trigonal intermetallic Ta5W (space group P-3m1), P = 8 GPa | r²SCAN (remark: without LO-TO splitting) | top zone-centre optical mode: 189 cm-1
orthorhombic SiSO (space group I212121) | r²SCAN | average distance from O to its 2 nearest neighbors: 1.635 angstrom
monoclinic Sc4AsSb2Bi (space group P2/m) | GGA-PBEsol | D(E) averaged from about 0.4 eV below to about 0.4 eV above E_F: 0.225 states/eV per atom
triclinic KB3S5 (space group P1), +2.4% axial strain in the [010] direction | GGA-PBEsol (remark: without LO-TO splitting) | top zone-centre optical mode: 955 cm-1
monoclinic rubidium strontium cadmium sulfide Rb2SrCd2S4 (space group C2/m), +2% biaxial strain parallel to (001) | r²SCAN | lowest zone-centre optic mode frequency (negative when imaginary): 42.66 cm-1 | average high-frequency dielectric constant: 4.022 | zero-frequency electronic refractive index (directional average): 2.006
orthorhombic intermetallic NiAl3 (space group Pmmm) | HISS | computed energy band gap: 0.00 eV [experimental value: NiAl3 (Pnma): band gap = 0 eV (metallic, no gap)]
tetragonal magnesium zinc sulfide MgZn2S3 (space group I-4m2) | PBEsol+D3 | mean atomic volume: 19.8 Å3/atom
rhombohedral ordered In0.2Al0.8As0.8P0.2 (space group R3m) | GGA-PBEsol | elastic stiffness coefficient c13: 38.31 GPa | elastic stiffness coefficient c33: 138.2 GPa | elastic stiffness coefficient c44: 32.41 GPa | Hill-averaged Poisson ratio: 0.277 | theoretical Vickers hardness (H_v, empirical model): 5.622 GPa | longitudinal wave speed c_L in a polycrystal: 5.531 km/s
trigonal TiMo3Si2C6 (space group P3m1) | HISS+SOC | D(E) averaged from about 0.4 eV below to about 0.4 eV above E_F: 0.277 states/eV per atom
2H-ScCuO2 (space group P63/mmc), -2% axial strain in the [0001] direction | GGA-PBEsol (remark: without LO-TO splitting) | top zone-centre optical mode: 770 cm-1
tetragonal scandium hafnium tantalum oxide ScHfTaO6 (space group P42nm) | G0W0+BSE | binding energy E_bind of the lowest momentum-direct exciton: 0.504 eV | n at 589 nm including e–h interaction: 2.229
monoclinic intermetallic Cu2Al5 (space group C2/m) | EAM (force field) | mean atomic volume: 15.5 Å3/atom
orthorhombic intermetallic Ta3W6Nb2Mo (space group Immm) | r2SCAN+D3(BJ)-ATM+SOC | ΔE_f: -0.08 eV per atom
hexagonal ZnSe, -0.5% axial strain in the [11-20] direction | GGA-PBEsol (remark: doubtful) | average high-frequency dielectric constant: 7.240 | zero-frequency electronic refractive index (directional average): 2.691 [experimental value: unstrained ZnSe (F-43m): refractive index = 2.4 (infrared); unstrained ZnSe (cubic, F-43m): electronic permittivity = 5.9]
CaMg2Al2Se6 (space group P1) | r²SCAN | ΔE_f: -1.33 eV per atom
SbSeBr (space group R3m) | rev-vdW-DF2 | a-axis length: 4.031 angstrom | cell length c: 19.39 angstrom | ρ_calc: 5.122 g cm⁻³ | nearest-neighbor distance averaged over all atoms: 2.873 angstrom [experimental value: SbSeBr (Pnma): density = 5.57 g/cm³ (298 K, X-ray)]
tetragonal rubidium palladium fluoride Rb2PdF5 (space group P4/mmm), +2.4% biaxial strain parallel to (100), zero out-of-plane strain | BLYP | D(E) averaged from about 0.2 eV below to about 0.2 eV above E_F: 0.075 states/eV per atom
Ti2CAs (space group R3m) | GGA-PBEsol | incompressibility: 177 GPa
trigonal barium strontium antimonide BaSr2Sb2 (space group P-3m1) | DFT-LDA | ΔE_f: -1.07 eV per atom
trigonal SrCdS2O8 (space group P-3m1) | GGA-PBEsol | mean atomic volume: 14.4 Å3/atom
Hf5ZrGa2N2 (space group Amm2), on the lattice of ZrV5Ga2N2 | r²SCAN | D(E) averaged from about 0.2 eV below to about 0.2 eV above E_F: 0.511 states/eV per atom
rhombohedral LiFeZrSnO6 (space group R3) | mBJ (remark: not the ground state) | largest atomic spin magnetic moment: 4.164 Bohr magnetons
cubic lanthanum scandium oxide La3ScO (space group Pm-3m) | SevenNet-l3i5 (machine-learned potential) (remark: without LO-TO splitting) | top zone-centre optical mode: 257 cm-1
D022-Mn3Ga (space group I4/mmm) | LAK | D(E) averaged from about 0.2 eV below to about 0.2 eV above E_F: 0.695 states/eV per atom | average Fermi velocity: 2.598 10⁵ m/s | near-E_F spin polarization: -21.05 % | largest atomic spin magnetic moment: 3.815 Bohr magnetons [experimental value: ordered moment = 2 μB (powder, for Mn, neutron diffraction)]
orthorhombic rubidium silver iodide Rb3AgI4 (space group Cmmm) | TASK | m_e*: 0.58 m0
trigonal magnesium zinc phosphide Mg2ZnP2 (space group P3m1) | GGA-PBEsol | ΔE_f: -0.52 eV per atom
tetragonal ordered AlP0.25As0.75 (space group P-4m2), +2% biaxial strain parallel to (001) | GGA-PBEsol | strain energy per atom: 5.867 meV atom⁻¹ | direction-averaged in-plane stress σ_ip (positive for tension): 2.095 GPa
tetragonal Ca4BiTeSBr (space group I-4m2) | rVV10 | mean atomic volume: 30.0 Å3/atom
monoclinic ordered Al1.5Ga0.5S2Te (space group Cm) | HSE | ΔE_f: -0.84 eV per atom
tetragonal zirconium cobalt arsenide Zr2CoAs4 (space group P-4m2) | r²SCAN | ΔE_f: -0.81 eV per atom
CaO2 (space group Cmcm), +3% biaxial strain in the (001) plane | PET-OMat-S (machine-learned potential) | mean atomic volume: 15.2 Å3/atom
rhombohedral barium indium phosphide BaIn2P2 (space group R-3m) | PET-OMat-S (machine-learned potential) (remark: without LO-TO splitting) | top zone-centre optical mode: 256 cm-1